Computed values

crystal, symmetry, system, method, remark, formation energy [eV/atom], expt.
YNi2Cu, "R-3m, no. 166", -, GGA-PBEsol, -, -0.3, -
fergusonite GdNbO4, -, -, SevenNet-0 (machine-learned potential), -, -3.1, -
SrCaSeS3, "Aem2, no. 39", -, mBEEF, -, -1.5, -
SiSe2, "P2_1/c, no. 14", -, r2SCAN+rVV10, -, -0.5, "SiSe2 (Ibam): formation enthalpy -180 kJ/mol (298 K, thermochemical tables)"
PdPtIn2F12, "C2/m, no. 12", -, r2SCAN+D3(BJ), -, -2.0, -
ZrNbFe2AsP, "Pmn2_1, no. 31", -, GGA-PBEsol, -, -0.9, -
Sr4O3, "P-43m, no. 215", -, MACE-MPA-0 (machine-learned potential), -, -2.3, -
ScPtPdZn, "I-4m2, no. 119", -, GGA-PBEsol, -, -0.9, -
Ba2Pb2HfZr3O12, "P-4m2, no. 115", -, GGA-PBEsol, -, -2.9, -
CuAg3Al4O8, "R-3m, no. 166", -, MACE-MPA-0 (machine-learned potential), -, -2.1, -
CaRuRhC2, I-4m2, -, r²SCAN, -, 0.0, -
CuInSn, R-3m, -, PET-OMat-S (machine-learned potential), -, 0.0, -
AgAu2VSe4, "P-42m, no. 111", -, SevenNet-l3i5 (machine-learned potential), -, -0.3, -
PdCuSn, "I4/mmm, no. 139", -, PET-MAD-S 1.6 (machine-learned potential), -, -0.2, -
La2Sb, Pnma, -, vdW-DF3-opt2, doubtful: it includes the strain energy of another functional's geometry, -0.9, "La2Sb (I4/mmm): formation enthalpy -293.8 kJ/mol, or -1.015 eV/atom (300 K, direct-reaction isoperibol calorimetry)"
WMo2O8, "P-3m1, no. 164", -, r²SCAN, doubtful: it includes the strain energy of another functional's geometry, -2.1, -
DyRh2Si2, I4/mmm, -, PET-OMat-S (machine-learned potential), -, -1.1, -
SrYAgSTe2, "Cmcm, no. 63", -, GGA-PBEsol, -, -1.4, -
Ti2Pt2Pd, "P4/mbm, no. 127", -, r²SCAN, -, -0.9, -
Al4SnSiTe2, "I-4, no. 82", -, GGA-PBEsol, -, -0.1, -
Ca3MgTi4O12, "Pm, no. 6", -, MACE-MPA-0 (machine-learned potential), -, -3.2, -
Ge3Te4, R-3m, "sheet, 1 layer", r2SCAN+rVV10, -, 0.0, -
CsIBrF, "I4/mmm, no. 139", -, PBEsol+D3(BJ), doubtful: it includes the strain energy of another functional's geometry, -1.6, -
YAl, "Pm-3m, no. 221", -, GGA-PBEsol, -, -0.4, -